With AM05, we obtain for MoRu3Si4 (P-6m2) (remark: doubtful: it includes the strain energy of another functional's geometry) a formation energy referenced to the P6̄m2 phases of RuSi and MoSi of -14.99 meV/atom.

With DFT-LDA, we obtain for Sn₄SiGe₃O₁₆ (Imm2) a directionally averaged hole effective mass (harmonic mean) of 1.547 m_e.

When Ni2SbTe2 (P63/mmc) is measured, the volume is 20.75 Å³/atom (diffraction). Calculations on Ni₂SbTe₂ (P6₃/mmc) with MACE-MPA-0 (machine-learned potential) yield a V/N of 22 Å³/atom.

Calculations on the (112̄0) surface plane of In₂Ga₂AlP₅ (R3m) (7.9 Å slab) with r2SCAN meta-GGA yield an average nearest-neighbour interatomic distance of 2.388 Å, a vertical distance between the film's topmost and bottommost nuclei of 6.877 Å and a shortest nearest-neighbor distance of 2.311 Å.

With PW91, we obtain for a (010) slab of ZrSiN₂F₂ (ca. 7 Å thick, in the ordered crystal's own setting, outermost F sites occupied by H) an electron affinity (EA) of 3.1 eV.

With DFT (PBE), we obtain for a sheet of rucklidgeite (PbBi2Te4) (R-3m) (2 layers) an ionization potential of 4.3 eV.

With DFT (PBE), we obtain for a (0001) film of In (about 14 Å thick, with Ge for the outermost In) an electron work function of 4.3 eV.

In experiments on Si3N4 (amorphous), the band gap is 5.0 eV (stoichiometric). With r2SCAN meta-GGA, we obtain for willemite-II Si3N4 (I-43d) a computed widest gap in the density of states around EF of 4.734 eV and a computed energy gap between occupied and unoccupied states of 4.734 eV.

With DFT (PBE), we obtain for Cd₅HgS₃Se₃ (Pm) a directionally averaged hole effective mass (harmonic mean) of 0.127 m_e.

Calculations on a neutral Li interstitial in BaO2 (Immm) (under -1.6% of biaxial strain in the (100) plane, 24-atom cell, O-rich) with DFT (PBE) (remark: doubtful: it includes the strain energy of another functional's geometry) yield a formation energy E_f of 1.7 eV.

Calculations on a sheet of Fe2AsI (P4mm) (3 layers) with rev-vdW-DF2 (remark: doubtful) yield an electron work function of 5.3 eV.

Calculations on the (100) surface plane of ordered Zr₀.₅Ti₀.₅O₂ (C2) (9.7 Å slab) with DFT (PBE) (remark: doubtful: it includes the strain energy of another functional's geometry) yield a surface energy γ of 0.8 J/m².

As measured, undoped C (phase not stated) has a band gap of 5.5 eV (293 K, insulating carbon). Calculations on an O_C center in carbon (C) (I4₁/amd) (1-in-32 doping, with -1% equibiaxial strain parallel to (001)) with HSE06@PBE yield a computed widest gap in the density of states around EF of 1.979 eV and a computed energy gap between occupied and unoccupied states of 1.582 eV.

Calculations on MgCd₂Pb₃O₆ (Imm2) with r²SCAN+rVV10 (remark: doubtful: the cell and its end members may not have kept one structure) yield a formation energy referenced to the P4mm phases of CdPbO₂ and MgPbO₂ of 19.88 meV/atom.

Calculations on a neutral V_Se center (3-fold site) in Sc₂Se₂Te (R3m) (-1% biaxial strain in the (0001) plane, 35-atom supercell) with revPBE (remark: doubtful: the moment doesn't fit the electron count, so bands are partly filled on this k-mesh) yield a net μ_spin per cell of 0.750 Bohr magnetons and a highest spin moment of any atom of 0.215 Bohr magnetons.

Calculations on La₄As₃N (Pm3̄m) with DFT (PBE) yield a crystallographic density Dx of 6.033 g/cm^3, an average nearest-neighbour interatomic distance of 3.012 Å, a lattice parameter a of 6.024 Å, an average bond length from N to its 6 closest atoms of 3.012 Å and an average bond length from As to its 6 closest atoms of 3.012 Å.

With r²SCAN+rVV10, we obtain for a nanosheet of ZrSnS₂Se₂ (Cm) (2-layer) (remark: doubtful) an electron work function of 6.3 eV.

With DFT (PBEsol), we obtain for a neutral V_Sb center in BaCd₂Sb₂ (P3̄m1) (30-atom host supercell, chemical potentials taken from the elemental phases) (remark: doubtful: it includes the strain energy of another functional's geometry) a formation energy E_f of 2.8 eV.

With PBE+D3(BJ), we obtain for a nanosheet of BiSbSeTe₂ (R3m) (1L nanosheet) a cleavage energy Ecl of 0.4 J/m².

With SevenNet-l3i5 (machine-learned potential), we obtain for a neutral B vacancy (next to 6 B) in B6P (R-3m) (28-atom cell, P-rich) a formation energy E_f of 2.6 eV.

With RPBE, we obtain for ScGeSbTe4 (R3m) (remark: doubtful: it includes the strain energy of another functional's geometry) a ΔHf of -0.3 eV/atom.

Calculations on the (110) surface plane of rock-salt titanium mononitride (10.4 Å slab) with DFT (PBE) yield a mean density of states in a window of roughly ±0.2 eV centred on EF of 0.459 states/eV per atom.

With DFT (PBE), we obtain for the (100) surface of InGaN2 (Pmn21) (5.1 Å film) an average nearest-neighbour interatomic distance of 1.958 Å, a vertical distance between the film's topmost and bottommost nuclei of 3.647 Å and a shortest nearest-neighbor distance of 1.863 Å.

With DFT (PBEsol), we obtain for Ir4Al3Ga (Im-3m) a crystallographic density Dx of 14.16 g/cm^3, an average nearest-neighbour interatomic distance of 2.596 Å, a lattice parameter a of 5.996 Å, an average bond length from Ga to its 8 closest atoms of 2.596 Å and an average bond length from Al to its 8 closest atoms of 2.596 Å.

In the lab, MnO (Fm-3m) shows an ordered moment of 4.58 μB (for Mn). With DFT-LDA, we obtain for rock-salt manganese monoxide (Fm3̄m) (remark: not the ground state) a mean density of states in a window of roughly ±0.2 eV centred on EF of 0.543 states/eV per atom, a mean Fermi velocity ⟨vF⟩ of 3.889 10⁵ m/s, a spin polarisation in the vicinity of the Fermi level of 34.17 % and a highest spin moment of any atom of 3.911 Bohr magnetons.

With MACE-MPA-0 (machine-learned potential), we obtain for HfZrTi₂O₈ (I4̄) a V/N of 11 Å³/atom.

Calculations on ordered Ta₀.₇₅Nb₀.₂₅C (P4/mmm) with DFT (PBE) yield a ΔHf of -0.7 eV/atom.

With PBE+D3(BJ), we obtain for Sb₂S₂BrI (Pmn2₁) (remark: doubtful) a directionally averaged hole effective mass (harmonic mean) of 1.665 m_e.

In the lab, SiO2 (phase not stated) shows a mean surface energy of 0.2577 J/m² (powder, filler surface in air, sum of dispersion and polar components, gravimetric wetting measurement). With Vashishta (force field), we obtain for the (100) surface of alpha-cristobalite SiO2 (P41212) (7.6 Å film) a surface energy γ of 0.7 J/m².

Calculations on Ga2PAs (C2) with r2SCAN meta-GGA yield a V/N of 21 Å³/atom.

With MACE-MPA-0 (machine-learned potential), we obtain for ScGaBiAlO₆ (R3) a Debye characteristic temperature from elastic data of 475.0 K.

Calculations on a neutral Liᵢ center in lithium fluoride (LiF) (Fm3̄m) (54 atoms per supercell) with DFT (PBEsol) yield a largest displacement magnitude among host-lattice atoms of 0.389 Å.